DFT results

When Al1 Sc2 Si2(100) (space group P4/mbm) (slab thickness = 9.8 Å) is calculated with HSE06, the calculated band gap is 0.00 eV.
When C1 Hf1 S1 Zr1(112̄0) (space group R3m) (slab thickness = 5.0 Å) is calculated with PBEsol, the surface energy is 2.54 J/m².
When the (110) surface of V2Fe3Al (space group P4/mmm) (8.0 Å film) is calculated with PBEsol, the work function is 4.81 eV.
When In2 La6 O1 (space group Fm3̄m) is calculated with HSEsol, the density of states within about 0.4 eV of the Fermi level is 0.750 states/eV per atom.
We ran PET-MAD-S 1.6 (machine-learned potential) on ordered SnSe₀.₅Te₀.₅ (space group Pmc2₁) and found that its shear modulus (Hill average) is 11.13 GPa, its Young's modulus (Hill average) is 28.36 GPa, its Poisson's ratio (Hill average) is 0.274, its longitudinal speed of sound in a polycrystal is 2.455 km/s, its transverse speed of sound in a polycrystal is 1.370 km/s and its elastic Debye temperature is 144.4 K.
When Sn at the Ga position (SnGa) (next to 8 Ga, 2 Mg and 2 Zn) in ordered Mg₀.₅Zn₀.₅Ga₃ (space group P4/mmm) (1-in-24 replacement) is calculated with LDA (remark: doubtful: it includes the strain energy of another functional's geometry), the substitution energy is 0.19 eV.
When In1 N1 Zr2(001) (space group Cmcm) (slab thickness = 4.6 Å) is calculated with PET-OMAD-S (machine-learned potential), the surface energy is 1.34 J/m².
When an atomically thin sheet of Hf2 S10 Sn1 Ti2 (space group C2/m) (2L) is calculated with rVV10, the ionization potential is 6.46 eV.
We ran HSE06 on Hf at the La position (HfLa) (14-fold site) in Ir2 La3 (space group R3̄) (1-in-18 replacement) and found that its substitution energy is -0.09 eV.
When Br2 I4 Mg2 Mn1 (space group C2/m) is calculated with rVV10 (remark: doubtful), the hole mass (harmonic mean over directions) is 0.868 m_e.
In the lab, PtSi (Pnma) shows a formation enthalpy of -120 kJ/mol (298.15 K). We ran rMS-RPBEl on MnP-type PtSi and found that its energy of formation is -0.69 eV per atom.
When a neutral Li vacancy in LiTcF6 (space group Fm-3m) (32-atom cell, from the pure elements) is calculated with r2SCAN+rVV10, the defect formation energy is 4.66 eV.
We ran r2SCAN+SOC on Ir at the Ru position (IrRu) in Ag1 Ni1 Ru2 (space group Cmmm) (1-in-18 replacement) (remark: doubtful: it includes the strain energy of another functional's geometry) and found that its substitution energy is -0.27 eV.
When the (001) surface of Ba2Si3O8 (space group P21/c) (13.9 Å film) is calculated with PBEsol, the ionization potential is 3.55 eV.
When Li substituting for Pd in CaPd4Ge2 (space group P42/mnm) (1 in 16) is calculated with MS0 (remark: doubtful: it includes the strain energy of another functional's geometry), the substitution energy is 0.27 eV.
We ran HISS on Ag1 F1 Sr1 Te1(100) (space group P4/nmm) (slab thickness = 8.6 Å) and found that its calculated band gap is 1.75 eV.